Calculated properties

| crystal | space group | system | functional | remark | result | experimental value |
|---|---|---|---|---|---|---|
| spinel Mg₂VO₄ | - | collinear AFM, moments changing sign from one (001) plane to the next | revPBE | - | largest atomic spin magnetic moment 0.907 μ_B | - |
| trigonal CdSiSbCl | P3m1 | - | r2SCAN+rVV10 | - | D(E) averaged from about 0.2 eV below to about 0.2 eV above EF 0.498 states/eV per atom | - |
| rhombohedral BiScO₃ | R3c | - | PBE | - | ρ_calc 7.118 g/cm^3; average nearest-neighbour interatomic distance 2.111 Å; cell parameter a 5.780 Å; c 14.61 Å; mean bond length between the Sc site and its 6 nearest neighbours 2.141 Å | - |
| trigonal WSeTe | P3̄m1 | - | PBE+D3(BJ) | - | effective mass of electrons 0.46 m₀ | - |
| ordered Hf₀.₅Zr₀.₅NBr | - | freestanding sheet, uniaxial ΔL/L0 = +1.5% along the in-plane direction orthogonal to a shortest lattice vector | r²SCAN | - | effective mass of electrons 0.57 m₀ | - |
| cubic CaIn | Pm3̄m | - | PBE | - | cell parameter a 3.870 Å; ρ_calc 4.438 g/cm^3; average nearest-neighbour interatomic distance 3.352 Å | a = 3.856 Å (CsCl type) |
| tetragonal Ba₂CuWO₆ | I4/mmm | - | MACE-MPA-0 (machine-learned potential) | - | volume 14.2 A^3/atom | Ba2CuWO6 (I4/m): volume = 13.37 Å³/atom (diffraction) |
| zinc-blende GaN | F-43m | +1.6% uniaxial strain along [001] | revPBE+D3 | - | wavenumber of the lowest-lying optical phonon at the Brillouin zone centre (negative if imaginary) 569.1 cm-1 | - |
| MoSi3C4 | P3m1 | - | PBE | - | D(E) averaged from about 0.2 eV below to about 0.2 eV above EF 0.174 states/eV per atom | - |
| ordered MoS₀.₂₅Se₀.₂₅Te₁.₅ | - | freestanding sheet | LDA | - | D(E) averaged from about 0.2 eV below to about 0.2 eV above EF 0.336 states/eV per atom | - |
| Na2PtO2 | Immm | +1.5% uniaxial strain along [001] | PBE | without LO-TO splitting | top zone-centre optical mode 524 cm-1 | - |
| hexagonal Ni₂SnBi | P6̄m2 | - | revPBE | - | D(E) averaged from about 0.2 eV below to about 0.2 eV above EF 0.539 states/eV per atom | - |
| orthorhombic YScInN₃ | Imm2 | under +1.8% shear between [001] and [100] | PBEsol | without LO-TO splitting | top zone-centre optical mode 536 cm-1 | - |
| tetragonal ordered Hf₀.₂₅Zr₀.₇₅O₂ | P4̄m2 | -2.4% equibiaxial strain in (001) | rSCAN | - | E_strain 25.55 meV atom⁻¹; direction-averaged in-plane stress σip (positive for tension) -15.38 GPa | - |
| O3-NaCoO2 | R-3m | -1.5% uniaxial strain along [0001] | PBEsol | - | E_strain 1.436 meV atom⁻¹; uniaxial normal stress (compression negative) -3.022 GPa | - |
| rhombohedral LaNdBi₂ | R3̄m | -1.5% equibiaxial strain in (0001) | PBE | - | strain perpendicular to the (0001) plane 1.111 % | - |
| orthorhombic BAl₆PAs₆ | Imm2 | - | r²SCAN | doubtful: it includes the strain energy of another functional's geometry | enthalpy of formation -0.47 eV per atom | - |
| corundum-type In₂O₃ | R3̄c | -1% equibiaxial strain in (0001) | PET-OMat-S+D3(BJ) (machine-learned potential) | - | E_strain 2.371 meV atom⁻¹; direction-averaged in-plane stress σip (positive for tension) -2.925 GPa | - |
| tetragonal BaSnZr₂O₆ | P4/mmm | - | HSE06@PBE | - | calculated Eg (direct) 4.290 eV | - |
| trigonal LaGa₂N₃ | P3̄m1 | - | PET-OMAD-S (machine-learned potential) | - | K0 174 GPa | - |
| monoclinic Pb₃ZrTi₂O₉ | Cm | - | r²SCAN | - | wavenumber of the lowest-lying optical phonon at the Brillouin zone centre (negative if imaginary) 34.57 cm-1 | - |
| trigonal TaSi₄C₅ | P3m1 | +0.75% equibiaxial strain in (0001) | PBEsol | - | D(E) averaged from about 0.2 eV below to about 0.2 eV above EF 0.264 states/eV per atom; E_strain 1.889 meV atom⁻¹; direction-averaged in-plane stress σip (positive for tension) 3.785 GPa | - |
| monoclinic VNb₂TaO₈ | P2/m | -1.5% equibiaxial strain in (100), other strain components zero | PBE | doubtful | D(E) averaged from about 0.4 eV below to about 0.4 eV above EF 0.446 states/eV per atom; largest atomic spin magnetic moment 1.466 μ_B; E_strain 7.580 meV atom⁻¹; direction-averaged in-plane stress σip (positive for tension) -6.557 GPa | - |
| orthorhombic ordered In₀.₇₅Ga₀.₂₅Te₀.₇₅Se₀.₂₅ | Immm | [100] axis strained uniaxially by +2.4% | PET-OMAD-S (machine-learned potential) | - | volume 27.2 A^3/atom | - |
| tetragonal KLaTi₂O₆ | P4/mmm | [100] axis strained uniaxially by -1.5% | PET-OMat-S (machine-learned potential) | - | E_strain 2.234 meV atom⁻¹; uniaxial normal stress (compression negative) -3.958 GPa | - |
| monoclinic ordered Ga₀.₅Al₀.₅Sb | C2/m | +1% equibiaxial strain in (001) | r²SCAN | doubtful: the k-mesh, or the interpolation on it, may be too coarse | D(E) averaged from about 0.2 eV below to about 0.2 eV above EF 0.334 states/eV per atom; mean carrier speed at the Fermi energy 10.00 10⁵ m/s | - |
| orthorhombic VTaO₄ | Pnc2 | - | PBEsol+U | - | net magnetization 0.33 μB/atom | - |
| rhombohedral ordered CaSe₀.₅Te₀.₅ | R3̄m | -1% equibiaxial strain in (101̄0) | PBE | - | E_strain 1.626 meV atom⁻¹; direction-averaged in-plane stress σip (positive for tension) -0.857 GPa | - |
| monoclinic ordered Hf₀.₅Ti₀.₅RuO₄ | P2/m | +2.4% strain along the [100] axis, no transverse cell relaxation | r²SCAN | doubtful: the average over energy may be far from the value at the Fermi level itself, and can even change the other way | D(E) averaged from about 0.4 eV below to about 0.4 eV above EF 0.636 states/eV per atom | - |
| cubic PtSi | Fm3̄m | - | r²SCAN | - | enthalpy of formation -0.30 eV per atom | PtSi (Pnma): formation enthalpy = -120 kJ/mol (298.15 K) |
| rhombohedral SrAl₂TiO₆ | R32 | under 5 GPa pressure | r²SCAN | doubtful | effective mass of electrons 1.88 m₀ | - |
| tetragonal ordered Ga₀.₇₅Al₀.₂₅Sb₀.₅As₀.₅ | P4̄m2 | - | r²SCAN | doubtful: it includes the strain energy of another functional's geometry | enthalpy of formation -0.31 eV per atom | - |